Calculated properties

Task: estimate the rev-vdW-DF2 result for ordered Sc0.6In0.4N (space group #71) (at 5 GPa).
Answer: calculated E_g 0.97 eV

Task: estimate the PBE+D3(BJ) result for Se (space group #221) (starting from the Pm-3m structure).
Answer: calculated E_g 0.00 eV
Measurements on Se (trigonal) find a band gap of 1.8 eV (300 K, direct).

Q: What does GW (G₀W₀@PBE) give for ordered Sn0.125Si0.875 (space group #215) ((001) in-plane biaxial strain of -0.5%)?
A: The calculated E_g is 0.60 eV.

Task: estimate the SCAN result for MnTiSr2O6 (space group #123) ((001) in-plane biaxial strain of +1.6%) (remark: not the ground state).
Answer: calculated E_g 0.00 eV

Task: estimate the PBEsol result for Co8RuPd (space group #10) ((010) in-plane biaxial strain of -3%, no out-of-plane cell relaxation).
Answer: calculated E_g 0.00 eV

Task: estimate the r2SCAN+D4 result for Zn3CdMg2O6 (space group #156).
Answer: calculated E_g 1.94 eV

Task: estimate the PBEsol result for CoFe (space group Pmm2) (-2% biaxial strain in the (001) plane).
Answer: calculated E_g 0.00 eV
Measurements on unstrained CoFe (phase not stated) find a band gap of 0 eV (metallic, no gap).

Q: What does PBE give for HfZr2Nb2N5 (space group R3m) (-0.5% uniaxial strain along [0001])?
A: The calculated E_g is 0.00 eV.

Task: estimate the RPBE+SOC result for a sheet of GeGaSbTe4 (+1.2% biaxial strain in its plane) (remark: doubtful: the gap is so narrow that the bands may be crossed or inverted).
Answer: calculated E_g 0.06 eV

Task: estimate the HSE06@PBE result for MgCdZnO3 (space group P3m1) (+1.5% uniaxial strain along [0001]).
Answer: calculated E_g 1.92 eV

Task: estimate the PBEsol result for Zn2SeTe (space group P3m1).
Answer: calculated E_g 0.47 eV
In experiments on ZnSe0.5Te0.5 (alloy, F-43m), the band gap is 2.3 eV.

Q: What does GW (G₀W₀@PBE) give for Janus SnSSe (space group P3m1) (-1.6% biaxial strain in the (0001) plane)?
A: The calculated E_g is 1.30 eV.
Measurements on SnSSe (alloy, P-3m1) find a band gap of 1.59 eV (nanostructure, diffuse reflectance).